crystal  symmetry  system  method  result  observed
W2ZnY2Pb2O12  #148  +0.5% biaxial strain in the (0001) plane  r²SCAN  calculated minimum direct band gap 2.913 eV  -
Pb2SrTe2Se  #71  -  RS-DDH  calculated minimum direct band gap 1.613 eV  -
KAt  Fm-3m  -  DSH  calculated minimum direct band gap 5.254 eV  -
BiSb3P4Se4  P1  -  B3PW91  calculated minimum direct band gap 1.629 eV  -
CClN  #44  -  rVV10  calculated minimum direct band gap 5.258 eV  -
PtSe2  #14  -  DD-RSH-CAM  calculated minimum direct band gap 1.861 eV  -
HP1-SiS2  #14  +2.4% shear strain between [010] and [100]  N12-SX  calculated minimum direct band gap 4.571 eV; hole effective mass (harmonic mean over directions) 1.618 m0  -
Ga2Ba2O5  #46  on the lattice of Ba2In2O5  r²SCAN  calculated minimum direct band gap 0.950 eV  -
Ac2HfN2S2  I4/mmm  +3% uniaxial strain along [001], other dimensions held  r²SCAN  calculated minimum direct band gap 1.454 eV  -
AgCuAsO3  #7  -  GW (G0W0 from r2SCAN)  calculated minimum direct band gap 1.793 eV  -
TlKCl4  #88  +1.5% biaxial strain in the (100) plane  HSE06  calculated minimum direct band gap 3.845 eV; strain energy per atom 0.482 meV atom⁻¹; direction-averaged in-plane stress σ_ip (positive for tension) 0.212 GPa  -
β-tridymite SiO2  -  -  rSCAN  calculated minimum direct band gap 5.993 eV  SiO2 (P42/mnm): optical gap = 8.75 eV (single crystal, 290 K, optical absorption threshold)